LAK gives the Zr-Cu-Pb compound ZrCu2Pb (space group P63/mmc) a volume of 19 Å³ per atom.
DFT (PBEsol) predicts that the yttrium scandium germanide YSc2Ge4 (space group Immm) has a volume of 19 Å³ per atom.
DFT (PBEsol) predicts that Cu2ZnSnSSe3 (space group P1) (-1% uniaxial strain along [001]) has a volume of 22 Å³ per atom.
hybrid DFT (HSE06) gives Ba3Al2Ge2 (space group Immm) a volume of 32 Å³ per atom.
DFT (PBEsol) predicts that Ti2NbMo5 (space group I4/mmm) has a volume of 15 Å³ per atom.
MACE-MPA-0 (machine-learned potential) gives the strontium manganese oxide SrMn3O4 (space group P4/mmm) a volume of 15 Å³ per atom.
PET-OMat-S (machine-learned potential) predicts that chalcopyrite CuGaS2 (space group I-42d) (-0.75% uniaxial strain along [100]) has a volume of 19 Å³ per atom. Experiment gives unstrained CuGaS2 (I-42d) a volume of 18.75 Å³/atom (diffraction).
MACE-MPA-0 (machine-learned potential) predicts that the strontium titanium niobium oxide Sr2TiNbO6 (space group I4/m) has a volume of 13 Å³ per atom.
DFT (PBEsol) gives the Nb-Ti compound Nb8Ti (space group I4/mmm) (-1.2% biaxial strain in the (100) plane) a volume of 17 Å³ per atom.
DFT (r2SCAN) gives Hf3Si3N8 (space group C2) (+1% biaxial strain in the (001) plane) a volume of 12 Å³ per atom.
PET-OMat-S (machine-learned potential) predicts that Mn6CN2 (space group P-31m) has a volume of 10 Å³ per atom.
MACE-MPA-0 (machine-learned potential) predicts that the tantalum titanium oxide TaTi2O6 (space group P-31m) (P-31m order with 33% unlike pairs) has a volume of 11 Å³ per atom.
DFT-LDA gives the iron oxide FeO4 (space group C2/c) (at 1.5 GPa) a volume of 11 Å³ per atom.
SevenNet-0 (machine-learned potential) gives the Cr-Ru-Ga compound Cr2Ru3Ga (space group P4/mmm) a volume of 13 Å³ per atom.
rVV10 gives C2Cl4N3P (space group Cmcm) (-0.75% biaxial strain in the (010) plane) a volume of 19 Å³ per atom.
r²SCAN+D3(BJ) predicts that C6H8Ga2O4 (space group P-1) has a volume of 10 Å³ per atom.
DFT-LDA gives RbMnSe2 (space group I-4m2) a volume of 25 Å³ per atom.
hybrid DFT (HSE06) predicts that the Pd-Ni-Cu-In compound PdNi4Cu4In3 (space group P3m1) (at 6 GPa) has a volume of 13 Å³ per atom.
DFT (PBEsol) predicts that OsRuRh8 (space group P2/m) (-1% biaxial strain in the (100) plane) has a volume of 13 Å³ per atom.
PET-OMat-S (machine-learned potential) gives La2PdPtIn2N2 (space group P21/m) a volume of 20 Å³ per atom.
rVV10 predicts that the palladium selenide PdSe2 (space group P21/c) (-2% biaxial strain in the (010) plane) has a volume of 22 Å³ per atom. When unstrained PdSe2 (Pbca) is measured, the volume is 21.20 Å³/atom (diffraction).
r²SCAN+D3(BJ) gives SiCl2F3I (space group Cmce) (at 2 GPa) a volume of 20 Å³ per atom.
DFT (PBEsol) gives the silver bismuth sulfide AgBiS (space group P1) (at 2 GPa) a volume of 24 Å³ per atom.
r²SCAN+D3(BJ)-ATM predicts that Pt3AgCu4 (space group Pmm2) (-1% uniaxial strain along [010]) has a volume of 14 Å³ per atom.
hybrid DFT (HSE06) gives the lanthanum silver gold oxide La2AgAuO4 (space group P-1) a volume of 18 Å³ per atom.
DFT (r2SCAN) gives Sn5S2SeTe2 (space group R-3m) (at 4 GPa) a volume of 26 Å³ per atom.
PET-OMAD-S (machine-learned potential) gives Zr3VN (space group C2/m) a volume of 17 Å³ per atom.
GFN1-xTB (tight binding) predicts that the titanium vanadium nitride TiVN2 (space group C2/m) has a volume of 8 Å³ per atom.
PET-OMat-S (machine-learned potential) predicts that Mo4GaC2P (space group P-6m2) has a volume of 13 Å³ per atom.
DFT-LDA predicts that the tantalum niobium phosphide TaNb5P6 (space group Amm2) has a volume of 15 Å³ per atom.
DFT (PBEsol) predicts that the barium molybdenum tungsten oxide Ba2MoWO6 (space group Fm-3m) (remark: doubtful) has a volume of 13 Å³ per atom.
DFT (PBEsol) gives GaB4As3PSb (space group P1) (+2% biaxial strain in the (100) plane) a volume of 16 Å³ per atom.